Simulation summary

We ran r²SCAN+U on Sc3VO6 [R-3] (remark: the magnetic order is undecided) and found that its maximum atomic magnetic moment μ_max is 1.55 Bohr magnetons, its saturation magnetization is 0.20 T and its energetic preference for ferromagnetism over the lowest-lying alternative ordering is 0.0 meV per magnetic atom. In the lab, Ni(SCN)2 (C2/m) shows an ordered moment of 1.75 μB (for Ni, at 1.5 K, by neutron diffraction, on a powder). When Ni(SCN)2 [C2/m, No. 12] is calculated with r²SCAN+rVV10, the maximum atomic magnetic moment μ_max is 1.46 Bohr magnetons, the saturation magnetization is 0.00 T and the energetic preference for ferromagnetism over the lowest-lying alternative ordering is -4 meV per magnetic atom. When Ti2CuSb3 [P-4m2] is calculated with r2SCAN (remark: the magnetic order is undecided), the maximum atomic magnetic moment μ_max is 0.17 Bohr magnetons, the saturation magnetization is 0.04 T, the Fermi-level spin polarization magnitude is 15 % and the energetic preference for ferromagnetism over the lowest-lying alternative ordering is 0.0 meV per magnetic atom. We ran r²SCAN0 on Ba16AsO15 [Im-3m, No. 229] and found that its maximum atomic magnetic moment μ_max is 0.53 Bohr magnetons and its saturation magnetization is 0.00 T. We ran r2SCAN on Cr3N2 [R-3c, No. 167] (remark: the magnetic order is undecided) and found that its maximum atomic magnetic moment μ_max is 2.08 Bohr magnetons, its saturation magnetization is 0.50 T, its Fermi-level spin polarization magnitude is 66 % and its energetic preference for ferromagnetism over the lowest-lying alternative ordering is -182 meV per magnetic atom. We ran PBEsol on Ni16Ti7SbO32 [P-43m, No. 215] and found that its maximum atomic magnetic moment μ_max is 1.47 Bohr magnetons, its saturation magnetization is 0.00 T and its energetic preference for ferromagnetism over the lowest-lying alternative ordering is -12 meV per magnetic atom. When Ga7Ru(BF4)8 [P1, No. 1] is calculated with r²SCAN0 (remark: the magnetic order is undecided), the maximum atomic magnetic moment μ_max is 2.50 Bohr magnetons and the saturation magnetization is 0.05 T. When MgMo2O4 [Fd-3m, No. 227] is calculated with r2SCAN, the maximum atomic magnetic moment μ_max is 1.46 Bohr magnetons, the saturation magnetization is 0.00 T and the energetic preference for ferromagnetism over the lowest-lying alternative ordering is -474 meV per magnetic atom. When Sr7Cu16TiO24 [C2, No. 5] is calculated with r²SCAN+U (remark: the magnetic order is undecided), the maximum atomic magnetic moment μ_max is 0.60 Bohr magnetons, the saturation magnetization is 0.04 T and the energetic preference for ferromagnetism over the lowest-lying alternative ordering is -94 meV per magnetic atom. When ScCo3C [Pm-3m] is calculated with r2SCAN, the maximum atomic magnetic moment μ_max is 1.25 Bohr magnetons, the saturation magnetization is 0.67 T, the Fermi-level spin polarization magnitude is 28 % and the energetic preference for ferromagnetism over the lowest-lying alternative ordering is 23 meV per magnetic atom. When VMo2O6 [P42/mnm, No. 136] is calculated with HSE06, the maximum atomic magnetic moment μ_max is 1.44 Bohr magnetons, the saturation magnetization is 0.00 T and the energetic preference for ferromagnetism over the lowest-lying alternative ordering is -11 meV per magnetic atom. We ran r2SCAN on KWBr6 [Cm, No. 8] (remark: the magnetic order is undecided) and found that its maximum atomic magnetic moment μ_max is 0.65 Bohr magnetons, its saturation magnetization is 0.00 T and its energetic preference for ferromagnetism over the lowest-lying alternative ordering is -1 meV per magnetic atom. We ran r2SCAN on Fe3Ni4Ga [I4/mmm, No. 139] and found that its maximum atomic magnetic moment μ_max is 3.03 Bohr magnetons, its saturation magnetization is 1.43 T, its Fermi-level spin polarization magnitude is 40 % and its energetic preference for ferromagnetism over the lowest-lying alternative ordering is 36 meV per magnetic atom. Experimentally, Ni2MnGa (14M martensite) has a saturation magnetisation of 0.603 T (nominal composition). Experimentally, Ni2MnGa (L2_1, Fm-3m) has an ordered moment of 2.74 μB (for Mn, extrapolated to 0 K, polarised neutron scattering). We ran r2SCAN on Ni2MnGa [I4/mmm] and found that its maximum atomic magnetic moment μ_max is 3.63 Bohr magnetons, its saturation magnetization is 1.14 T, its Fermi-level spin polarization magnitude is 1 % and its energetic preference for ferromagnetism over the lowest-lying alternative ordering is 69 meV per magnetic atom. When Ti7VF24 [P-1, No. 2] is calculated with r²SCAN+U, the maximum atomic magnetic moment μ_max is 1.61 Bohr magnetons, the saturation magnetization is 0.24 T and the energetic preference for ferromagnetism over the lowest-lying alternative ordering is 3 meV per magnetic atom. We ran r²SCAN+U on Li7Mn16O32 [P1, No. 1] and found that its maximum atomic magnetic moment μ_max is 3.34 Bohr magnetons, its saturation magnetization is 0.00 T and its energetic preference for ferromagnetism over the lowest-lying alternative ordering is -7 meV per magnetic atom. We ran r2SCAN on Ba8SrAu4TaO16 [P1, No. 1] (remark: the magnetic order is undecided) and found that its maximum atomic magnetic moment μ_max is 0.27 Bohr magnetons and its saturation magnetization is 0.02 T. We ran r2SCAN on Fe8Co2Ga [C2/m, No. 12] and found that its maximum atomic magnetic moment μ_max is 2.84 Bohr magnetons, its saturation magnetization is 2.25 T, its Fermi-level spin polarization magnitude is 31 % and its energetic preference for ferromagnetism over the lowest-lying alternative ordering is 78 meV per magnetic atom. We ran r²SCAN+U+rVV10 on CrTiNbO6 [P42nm, No. 102] and found that its maximum atomic magnetic moment μ_max is 2.40 Bohr magnetons, its saturation magnetization is 0.00 T and its energetic preference for ferromagnetism over the lowest-lying alternative ordering is -4 meV per magnetic atom. In experiments on Lu2NiMnO6 (P21/c), the saturation moment per atom is 0.52 μB (2.5 K, magnetometry). When double perovskite Lu2NiMnO6 is calculated with r²SCAN+U+rVV10, the maximum atomic magnetic moment μ_max is 2.69 Bohr magnetons, the saturation magnetization is 0.56 T and the energetic preference for ferromagnetism over the lowest-lying alternative ordering is 8 meV per magnetic atom. When ThFe2Si2 [I4/mmm, No. 139] is calculated with r2SCAN, the maximum atomic magnetic moment μ_max is 2.31 Bohr magnetons, the saturation magnetization is 0.00 T, the Fermi-level spin polarization magnitude is 0.00 % and the energetic preference for ferromagnetism over the lowest-lying alternative ordering is -43 meV per magnetic atom. When AgCrP2Se6 [C2, No. 5] is calculated with r²SCAN+rVV10 (remark: the magnetic order is undecided), the maximum atomic magnetic moment μ_max is 2.92 Bohr magnetons, the saturation magnetization is 0.15 T and the energetic preference for ferromagnetism over the lowest-lying alternative ordering is 0.0 meV per magnetic atom. We ran r2SCAN on ZrTi2Te [Cmcm, No. 63] and found that its maximum atomic magnetic moment μ_max is 0.73 Bohr magnetons, its saturation magnetization is 0.00 T, its Fermi-level spin polarization magnitude is 0.00 % and its energetic preference for ferromagnetism over the lowest-lying alternative ordering is -27 meV per magnetic atom. When CuHgF5 [C2/m] is calculated with r2SCAN, the maximum atomic magnetic moment μ_max is 1.13 Bohr magnetons, the saturation magnetization is 0.00 T and the energetic preference for ferromagnetism over the lowest-lying alternative ordering is -168 meV per magnetic atom. When TiRu7O16 [Immm] is calculated with r2SCAN, the maximum atomic magnetic moment μ_max is 0.91 Bohr magnetons, the saturation magnetization is 0.09 T and the Fermi-level spin polarization magnitude is 2 %. We ran r2SCAN on Fe2Co3Al [P-3m1, No. 164] and found that its maximum atomic magnetic moment μ_max is 3.00 Bohr magnetons, its saturation magnetization is 1.70 T, its Fermi-level spin polarization magnitude is 100 % and its energetic preference for ferromagnetism over the lowest-lying alternative ordering is 141 meV per magnetic atom. When CuSi23O48 [P1, No. 1] is calculated with r2SCAN (remark: the magnetic order is undecided), the maximum atomic magnetic moment μ_max is 1.12 Bohr magnetons, the saturation magnetization is 0.02 T and the energetic preference for ferromagnetism over the lowest-lying alternative ordering is 0.0 meV per magnetic atom. We ran r²SCAN+rVV10 on CoSnAs [Pmn21, No. 31] and found that its maximum atomic magnetic moment μ_max is 0.61 Bohr magnetons, its saturation magnetization is 0.00 T, its Fermi-level spin polarization magnitude is 0.00 % and its energetic preference for ferromagnetism over the lowest-lying alternative ordering is -4.7 meV per magnetic atom. When V72SnGe23N24 [Fmm2] is calculated with r2SCAN (remark: the magnetic order is undecided), the maximum atomic magnetic moment μ_max is 0.69 Bohr magnetons, the saturation magnetization is 0.01 T and the Fermi-level spin polarization magnitude is 2 %. We ran HSEsol on NiIr7N16 [P1, No. 1] and found that its maximum atomic magnetic moment μ_max is 0.97 Bohr magnetons and its saturation magnetization is 0.00 T. When murdochite-type Ni6MnO8 [Fm-3m] is calculated with PBEsol (remark: the magnetic order is undecided), the maximum atomic magnetic moment μ_max is 2.38 Bohr magnetons, the saturation magnetization is 0.25 T and the energetic preference for ferromagnetism over the lowest-lying alternative ordering is -229 meV per magnetic atom. We ran r2SCAN on SrIrO3 [Cmcm] and found that its maximum atomic magnetic moment μ_max is 0.40 Bohr magnetons, its saturation magnetization is 0.00 T, its Fermi-level spin polarization magnitude is 0.00 % and its energetic preference for ferromagnetism over the lowest-lying alternative ordering is -7 meV per magnetic atom.